First-principles data

Co1 Ge2 Ni3 Si2 (Pm), (001) biaxial strain, ε = +1.5%; PET-MAD-S 1.6 (machine-learned potential); volume per atom 12.6 Å3/atom
Ag1 Bi1 P2 Se6, 2D sheet, isotropic in-plane strain of -3%; revPBE+D3(BJ) (remark: doubtful); CBM depth below vacuum 3.99 eV
Ru2GeSi (P21), +1.5% uniaxial strain along [010], other dimensions held; r²SCAN; calculated direct gap Eg,dir 0.339 eV [measured: unstrained RuSi0.5Ge0.5 (alloy, P213): band gap 0.2 eV (electrical transport)]
Cr1 O6 Te1 (Amm2); DFT-LDA (remark: doubtful); DOS within ~0.2 eV of EF 0.179 states/eV per atom
Co10 Cu1 Ni1 (P3m1); GGA-PBE; unit-cell parameter a 2.502 angstrom; cell parameter along the c axis 24.44 angstrom; mass per unit volume 8.922 g/cm3; ⟨dNN⟩ 2.465 angstrom; shortest Ni nearest-neighbour distance 2.497 angstrom; maximum distance from Ni to its first-shell neighbors 2.506 angstrom
C1 Cr2 N1 (R-3m), antiferromagnetic order between adjacent (11-20) planes; GGA-PBE; mass per unit volume 6.232 g/cm3; ⟨dNN⟩ 2.018 angstrom
gallium selenide, 2D sheet, isotropic in-plane strain of +2%; r²SCAN; total energy per atom referenced to zero strain 7.189 meV/atom; avg. in-plane σ2D (tension > 0) 1.778 N/m
SnGeSeTe, sheet; DFT-LDA (remark: doubtful); CBM depth below vacuum 4.39 eV
Mo1 Si6 W2 (C222), (001)-plane biaxial strain: +3%, cell clamped out of plane; GGA-PBEsol; calculated electronic band gap 0.00 eV
β-gallium oxide (C2/m); r²SCAN (remark: doubtful: it includes the strain energy of another functional's geometry); energy relative to the R-3c phase -11.65 meV/atom
Cu2SiO4 (I41/amd), +2.4% biaxial strain in the (001) plane; GGA-PBE (remark: doubtful); total energy per atom referenced to zero strain 9.837 meV/atom
L10 PtZn, 9 GPa; GGA-PBE (remark: without LO-TO splitting); highest phonon wavenumber at q = 0 (without LO–TO splitting) 215 cm-1
Mo1 S8 Sn3 (Pm); r²SCAN (remark: doubtful: it includes the strain energy of another functional's geometry); formation enthalpy -0.48 eV atom⁻¹
Zn4Te3S (P1); GGA-PBEsol; volume per atom 25.5 Å3/atom
Al2 Ga1 P3 (P3m1), (0001) biaxial strain, ε = -1.6%; GFN1-xTB (tight binding); volume per atom 21.2 Å3/atom
C15 lanthanum dialuminide; GGA-PBE (remark: without LO-TO splitting); highest phonon wavenumber at q = 0 (without LO–TO splitting) 297 cm-1